Q: What does GGA-PBE give for BaCaSn$_2$O$_6$ (P4/mmm) (remark: doubtful: it includes the strain energy of another functional's geometry)?
A: The energy of formation is -2.05 eV/atom.

Q: What does PET-OMat-S (machine-learned potential) give for a sheet of TaRhTe4?
A: The energy of formation is -0.42 eV/atom.

Task: estimate the MACE-MPA-0 (machine-learned potential) result for TbAl$_4$ (Imma) (-3% biaxial strain in (001), no Poisson relaxation).
Answer: energy relative to the unstrained cell 21.18 meV/atom and mean in-plane stress, positive in tension -6.428 GPa

Task: estimate the r²SCAN result for TiNiSi$_2$ (P4/mmm).
Answer: volume 12.5 Å³/atom

Q: What does mBJ give for MnZnS$_2$ (Cm) (remark: doubtful)?
A: The hole mass (harmonic mean over directions) is 1.225 m_e.

Q: What does PET-OMat-S+D3(BJ) (machine-learned potential) give for WMoS$_2$Se$_2$ (P-6m2) (under biaxial strain of +3% in the (0001) plane) (remark: without LO-TO splitting)?
A: The top optical phonon is 438 cm-1.

Task: estimate the GGA-PBEsol result for Al2PAs (P3m1) (-2% uniaxial strain along [0001]) (remark: without LO-TO splitting).
Answer: top optical phonon 424 cm-1

Task: estimate the GFN1-xTB (tight binding) result for TiO$_2$ (Pnma) (under biaxial strain of -1.5% in the (001) plane) (remark: doubtful: it relaxed to a cell whose proportions differ from the given one's by over 8%).
Answer: hole mass (harmonic mean over directions) 1.947 m_e, energy relative to the unstrained cell 1.033 meV/atom and mean in-plane stress, positive in tension -0.659 GPa
In the lab, unstrained TiO2 (anatase, I41/amd) shows a hole mass of 0.8 m_e.

Q: What does GGA-PBE give for shandite-type Co$_3$Sn$_2$S$_2$ (moments aligned ferromagnetically)?
A: The density of states within about 0.4 eV of the Fermi level is 0.493 states/eV per atom, the spin polarisation near the Fermi level is 27.78 % and the largest spin moment on one atom is 0.328 μB.
In experiments on Co3Sn2S2 (rhombohedral shandite-type kagome, R-3m), the ordered moment is 0.269 μB (for Co, 2 K, neutron powder diffraction).

Q: What does GGA-PBEsol give for face-centered cubic Rh?
A: The lattice constant a is 3.780 Å, the density is 12.66 g/cm³ and the mean distance to the nearest neighbour is 2.673 Å.
In experiments on Rh (Fm-3m), a = 3.803 Å (296 K, X-ray diffraction) and the density is 12.4 g/cm³ (fcc, 293 K).

Task: estimate the LDA result for zinc blende CdO (+2% biaxial strain in (110), no Poisson relaxation).
Answer: energy relative to the unstrained cell 9.326 meV/atom and mean in-plane stress, positive in tension 4.524 GPa

Q: What does MACE-MPA-0 (machine-learned potential) give for TaMoN$_2$ (P-3m1) (remark: without LO-TO splitting)?
A: The top optical phonon is 533 cm-1.

Q: What does PBEsol+SOC give for MnP-type NiGe (under 3 GPa pressure)?
A: The theoretical band gap is 0.00 eV.

Task: estimate the GGA-PBEsol result for Re$_2$AlB$_2$ (Cmmm).
Answer: theoretical band gap 0.00 eV

Q: What does GGA-PBE give for cubic perovskite YAlO$_3$ (Pm-3m)?
A: The volume is 10.2 Å³/atom.
In experiments on YAlO3 (P63/mmc), the volume is 12.34 Å³/atom (diffraction).

Q: What does GGA-PBE give for MgCdSe$_2$ (P3m1) (P3m1-type order, 38% pairs of dissimilar atoms)?
A: The density is 4.315 g/cm³, the mean distance to the nearest neighbour is 2.623 Å, the lattice constant a is 4.318 Å and the lattice constant c is 28.09 Å.

Task: estimate the PBE+D3(BJ) result for SrSi$_2$ (P6/mmm).
Answer: mean Fermi velocity 6.255 10⁵ m/s

Q: What does GGA-PBEsol give for Zr4CP4 (I4/mmm) (+1.5% biaxial strain in the (001) plane)?
A: The lowest optical phonon at the zone centre (negative if imaginary) is 31.97 cm⁻¹.

Task: estimate the optB88-vdW result for FeB-type TiSi (under 20 GPa pressure).
Answer: density of states within about 0.2 eV of the Fermi level 0.270 states/eV per atom

Task: estimate the revTPSS result for Au$_2$O$_3$ (Fdd2).
Answer: theoretical smallest direct gap 1.274 eV

Q: What does GGA-PBEsol give for Hf$_4$TiC$_2$N$_3$ (R3m) (remark: without LO-TO splitting)?
A: The top optical phonon is 680 cm-1.

Q: What does GGA-PBE give for Al$_2$InGaO$_6$ (P-6m2)?
A: The mean electron mass is 0.27 m_e.

Q: What does PET-OMat-S (machine-learned potential) give for RbYMo2O6 (P4/mmm)?
A: The elastic constant C44 is 52.34 GPa.

Task: estimate the LDA result for NbVC (P3m1).
Answer: density of states within about 0.2 eV of the Fermi level 0.636 states/eV per atom and mean Fermi velocity 2.429 10⁵ m/s